{"compound": "Ba8 O23 Pd8", "space_group": "P-1", "method": "r²SCAN", "average volume per atom [Å³ per atom]": 15.4}
{"compound": "LaHoSiO4Te", "space_group": "Pbcm", "method": "DD-r2SCANH", "remark": "4f levels left out", "difference between the lowest direct and fundamental band gaps (E_dir − E_g) in DD-r2SCANH [eV]": 0.04}
{"compound": "CsGaTe2", "space_group": "I4/mcm", "method": "HSE06", "theoretical bandgap energy [eV]": 1.70}
{"compound": "Sr3V2O8", "space_group": "R-3m", "system": "(01-15) surface", "method": "r²SCAN", "specific surface energy [J m⁻²]": 0.75}
{"compound": "Bi1 Cu1 P2 Se6", "space_group": "C2/c", "measured": "Bi1 Cu1 P2 Se6 (P-31c): band gap 1.2 eV (powder, 295 K, diffuse reflectance)", "method": "HSE06+D3", "theoretical minimum direct energy gap [eV]": 1.83, "theoretical density [g/cm³]": 5.74}
{"compound": "Ir7 Si17", "space_group": "Fm-3m", "method": "r²SCAN", "magnetic moment [μB per atom]": 0.00}
{"compound": "Cl7 Tl1 Y2", "space_group": "P2_1/c", "measured": "Cl7 Tl1 Y2 (phase not stated): density 3.77 g/cm³ (single crystal, 5% Ce-doped)", "method": "r2SCAN+rVV10", "theoretical density [g/cm³]": 3.90, "energy relative to competing phases [meV atom⁻¹]": -10, "E_coh [eV atom⁻¹]": 4.46}
{"compound": "InNbO4 (indium orthoniobate)", "space_group": "P2/c", "system": "(010)-oriented surface", "method": "r2SCAN+rVV10", "semilocal ionization energy [eV]": 7.25, "E_vac − E_CBM (semilocal DFT) [eV]": 3.45}